DFT results

Formula  Space group  Case  Method  Remark  Workfunction [eV]  experiment
LiTi$_{2}$O$_{4}$(010) surface  Imm2  slab thickness = 8.0 Å  PBEsol  -  3.10  -
Nb$_{2}$VN$_{3}$(100) surface  Pmn2$_{1}$  slab thickness = 5.8 Å  PBEsol  -  3.70  -
half-Heusler YPtSb(110) surface  -  slab thickness = 13.8 Å  PBEsol  -  3.64  -
Co$_{2}$GeSi(100) surface  P2$_{1}$  slab thickness = 4.5 Å  PBE  -  4.54  -
InTe(101) surface  I4/mcm  slab thickness = 10.8 Å  PBEsol  -  4.23  -
ZrWSi(010) surface  Ima2  slab thickness = 6.2 Å  PBEsol  -  3.48  -
hcp Sc  P63/mmc  (10-10) surface, 8.6 Å film  PBE  -  3.51  Sc (P63/mmc): work function 3.5 eV
HfTe$_{2}$  -  neutral hafnium vacancy (V$_{Hf}$) in a sheet, supercell size: 36 atoms  PBEsol  -  5.16  -
Sn$_{4}$As$_{3}$(10$\bar{1}$1) surface  R$\bar{3}$m  slab thickness = 7.0 Å  PBEsol  -  4.40  -
beta-Sn(001) surface  -  slab thickness = 11.1 Å  PBEsol  -  4.12  Sn (I41/amd): work function 4.39 eV (approximate, photoelectric threshold)
AgMg$_{3}$  -  film, in (0001) orientation,, thickness ≈ 12 Å, Zn substituted for the outermost Ag  PBE  -  3.40  -
ZrMoN$_{2}$(11$\bar{2}$0) surface  P$\bar{6}$m2  slab thickness = 3.7 Å  revPBE  -  2.59  -
CaBi$_{2}$(001) surface  Cmcm  slab thickness = 4.5 Å  revPBE+D3(BJ)  -  3.54  -
WMo$_{2}$Si$_{6}$(001) surface  C222  slab thickness = 6.6 Å  WC  -  4.56  -
LaRhGe3  I4mm  (100) surface, 8.8 Å film  LDA  -  4.31  -
rocksalt HfN(001) surface  Fm$\bar{3}$m  slab thickness = 11.2 Å  r2SCAN  -  2.11  HfN (Fm-3m): work function 3.7 eV
HfRhGa  P-62m  (10-10) surface, 18.8 Å film  PBE  -  4.18  -
corundum V$_{2}$O$_{3}$(0001) surface  R$\bar{3}$c  slab thickness = 9.5 Å  PBEsol  -  3.29  V2O3 (R-3c): work function 4.9 eV (photoemission spectroscopy)
HfPtS$_{2}$Te$_{2}$  Pm  2D form, 1L  PBE+D3(BJ)  doubtful  4.48  -
CoNi$_{2}$Si$_{6}$(100) surface  I4/mmm  slab thickness = 7.6 Å  PBEsol  -  5.02  -
AlSb  -  film, in (100) orientation,, thickness ≈ 14 Å, As substituted for the outermost Sb  PBE  -  4.24  -
Pt$_{2}$CuAl$_{6}$(10$\bar{1}$0) surface  P$\bar{3}$m1  slab thickness = 10.8 Å  PBE  -  4.30  -
Sc$_{3}$In$_{2}$N$_{5}$(100) surface  C2/m  slab thickness = 9.2 Å  LDA  -  5.45  -
ScAu2  I4/mmm  (100) surface, 8.8 Å film  r2SCAN  -  3.95  -